Simulation summary

With DFT (r2SCAN), we obtain for fcc iron (space group Fm3̄m) a largest atomic moment of 2.93 μB, a magnetisation of 2.70 T, a size of the spin polarisation at Fermi level of 65 % and a lead of parallel spins over the best other order of 296 meV per magnetic atom. As measured, it has an ordered moment of 0.7 μB (γ, for Fe, neutron diffraction). As measured, Fe (fcc, Fm-3m) has a saturation moment per atom of 2.5 μB (film, metastable fcc, epitaxial, high-spin, lattice constant 3.65 A).

Calculations on intermetallic NiPd₂ (space group I4/mmm) with DFT (r2SCAN) yield a largest atomic moment of 1.08 μB, a magnetisation of 0.46 T, a size of the spin polarisation at Fermi level of 73 % and a lead of parallel spins over the best other order of 27 meV per magnetic atom.

With DFT (r2SCAN), we obtain for the scandium iron silicide ScFe₂Si₂ (space group Pbcm) a largest atomic moment of 2.20 μB, a magnetisation of 0.00 T and a lead of parallel spins over the best other order of -94 meV per magnetic atom.

Calculations on intermetallic Co₂Ru₃Ga₃ (space group R3m) with DFT (r2SCAN) yield a largest atomic moment of 1.64 μB, a magnetisation of 0.00 T, a size of the spin polarisation at Fermi level of 0.00 % and a lead of parallel spins over the best other order of -56 meV per magnetic atom.

With DFT (r2SCAN), we obtain for intermetallic Tm₁₀In₃Bi₃ (space group P6̄2m) (remark: 4f moments left out; the magnetic order is undecided) a largest atomic moment of 0.07 μB, a magnetisation of 0.02 T, a size of the spin polarisation at Fermi level of 14 % and a lead of parallel spins over the best other order of 2 meV per magnetic atom.

With DFT (r2SCAN), we obtain for intermetallic Y₃Co (space group Pnma) a largest atomic moment of 0.99 μB, a magnetisation of 0.00 T, a size of the spin polarisation at Fermi level of 0.00 % and a lead of parallel spins over the best other order of -19 meV per magnetic atom.

With DFT (r2SCAN), we obtain for intermetallic MnFe₂Co₃ (space group P4/mmm) a largest atomic moment of 3.34 μB, a magnetisation of 2.363 T, a size of the spin polarisation at Fermi level of 78 % and a lead of parallel spins over the best other order of 183 meV per magnetic atom.

Calculations on the gadolinium copper arsenide GdCuAs₂ (space group P4/nmm) with DFT (r2SCAN) yield a largest atomic moment of 7.04 μB, a magnetisation of 0.00 T, a size of the spin polarisation at Fermi level of 0.00 % and a lead of parallel spins over the best other order of -4 meV per magnetic atom.

With DFT (r2SCAN), we obtain for Sr6CaH12 (space group R-3) a largest atomic moment of 0.03 μB, a magnetisation of 0.05 T and a size of the spin polarisation at Fermi level of 36 %.

With DFT (r2SCAN), we obtain for intermetallic FeCo₆Ga₃ (space group P2₁/m) a largest atomic moment of 3.04 μB, a magnetisation of 1.132 T, a size of the spin polarisation at Fermi level of 25 % and a lead of parallel spins over the best other order of 19 meV per magnetic atom.

Calculations on the iron cobalt boride FeCoB₂ (space group Pmc2₁) with DFT (r2SCAN) (remark: the magnetic order is undecided) yield a largest atomic moment of 1.76 μB, a magnetisation of 0.00 T, a size of the spin polarisation at Fermi level of 0.00 % and a lead of parallel spins over the best other order of -3 meV per magnetic atom.

With DFT (r2SCAN), we obtain for intermetallic La₄CoSn (space group C2/m) (remark: the magnetic order is undecided) a largest atomic moment of 0.06 μB, a magnetisation of 0.02 T and a size of the spin polarisation at Fermi level of 4 %.

With DFT (r2SCAN), we obtain for the nickel indium telluride Ni₆InTe₂ (space group I4mm) (remark: the magnetic order is undecided) a largest atomic moment of 0.26 μB, a magnetisation of 0.00 T, a size of the spin polarisation at Fermi level of 0.00 % and a lead of parallel spins over the best other order of 0.0 meV per magnetic atom.

With r2SCAN+rVV10, we obtain for the strontium copper oxide Sr₂Cu₃O₅ (space group Cmmm) a largest atomic moment of 0.50 μB and a magnetisation of 0.00 T.

Calculations on Co5Rh4 (space group I4/mmm) with DFT (r2SCAN) yield a largest atomic moment of 2.18 μB, a magnetisation of 1.438 T, a size of the spin polarisation at Fermi level of 51 % and a lead of parallel spins over the best other order of 130 meV per magnetic atom.

With DFT (r2SCAN), we obtain for Fe3Si (space group Fm-3m) a largest atomic moment of 2.65 μB, a magnetisation of 1.718 T, a size of the spin polarisation at Fermi level of 40 % and a lead of parallel spins over the best other order of 80 meV per magnetic atom. Experimentally, it has an ordered moment of 1.35 μB (DO3 ordered, for Fe, polarized neutron diffraction) and a saturation magnetisation of 1.24 T.